{"formula": "InAt", "sg": "Cmcm", "xc": "r2SCAN+rVV10", "electron DOS effective mass [m₀]": 0.28, "CB effective density of states at 300 K [cm^-3]": 3.7e+18, "splitting between the lowest and second-lowest conduction bands [eV]": 1.11, "hole effective mass [m₀]": 0.23, "hole density-of-states effective mass [m₀]": 0.48, "valence-band effective DOS at 300 K [cm^-3]": 8.3e+18}
{"formula": "RbCu₄S₃ (rubidium copper sulfide)", "sg": "No. 123", "xc": "r²SCAN", "remark": "metallic, and in good metals electrons carry most of the heat", "PBEsol Wiedemann-Franz electronic thermal conductivity κ_el at 300 K [W/mK]": 11, "ratio of bulk modulus to shear modulus": 2.26, "longitudinal sound velocity [km s⁻¹]": 4.03, "shear wave velocity [km s⁻¹]": 2.12, "mean sound speed [km s⁻¹]": 2.38, "θ_Debye [K]": 270, "minimum lattice thermal conductivity [W/mK]": 0.67}
{"formula": "V5Se8", "sg": "C2/m", "xc": "r²SCAN", "density of electronic states at ε_F [per eV per atom]": 0.060}
{"formula": "ZnS (zinc sulfide)", "sg": "No. 186", "xc": "r²SCAN", "shear modulus [GPa]": 35.8, "elastic modulus (E) [GPa]": 93.1, "Poisson's ratio (μ)": 0.30, "volumetric mass density [g/cm³]": 4.13, "hydrostatic bulk modulus [GPa]": 78.5, "universal anisotropy index A^U": 0.16, "observed": "ZnS (F-43m): Poisson's ratio 0.318 (isotropic average of measured elastic constants); ZnS (cubic ZnS type, F-43m): bulk modulus 76 GPa (mean cation polyhedral modulus, equals crystal's by symmetry); ZnS (phase not stated): Young's modulus 74 GPa (CVD); ZnS (wurtzite, P63mc): density 4.09 g/cm³ (natural mineral); ZnS (β, F-43m): shear modulus 31.8 GPa (polycrystal)"}
{"formula": "Cs₂PdBrCl₅", "sg": "No. 107", "xc": "r2SCAN+rVV10", "volume per atom [Å³ per atom]": 29}
{"formula": "Rh2CrGe", "sg": "I4/mmm", "xc": "r²SCAN", "shear modulus [GPa]": 97.3, "elastic modulus (E) [GPa]": 253, "Poisson's ratio (μ)": 0.30, "volumetric mass density [g/cm³]": 10.1, "hydrostatic bulk modulus [GPa]": 212, "universal anisotropy index A^U": 0.61}
{"formula": "SbSe", "sg": "No. 12", "xc": "r2SCAN+rVV10", "bulk modulus B [GPa]": 24}
{"formula": "Ca₂Rh₃As₄ (calcium rhodium arsenide)", "sg": "No. 69", "xc": "r²SCAN", "volume per atom [Å³ per atom]": 19}
{"formula": "SrPa₂S₆ (strontium protactinium sulfide)", "sg": "No. 162", "xc": "r2SCAN+rVV10", "electron DOS effective mass [m₀]": 9.2, "CB effective density of states at 300 K [cm^-3]": 7e+20, "splitting between the lowest and second-lowest conduction bands [eV]": 0.00, "hole effective mass [m₀]": 2.0, "hole density-of-states effective mass [m₀]": 8.0, "valence-band effective DOS at 300 K [cm^-3]": 5.7e+20}
{"formula": "naldrettite (Pd₂Sb)", "case": "121Sb Mössbauer spectrum", "xc": "r²SCAN", "site-averaged isomer shift δ_IS (rel. to InSb) [mm/s]": 1.02}
{"formula": "Fr₂AgF₄ (francium silver fluoride)", "sg": "No. 64", "xc": "HSE", "computed E_g^dir [eV]": 3.00, "computed SOC-corrected band gap [eV]": 2.50}
{"formula": "La₂RhPd₂ intermetallic", "sg": "No. 38", "xc": "r²SCAN", "R at λ = 450 nm [%]": 50, "R at λ = 550 nm [%]": 47, "R at λ = 633 nm [%]": 48, "R at λ = 650 nm [%]": 49}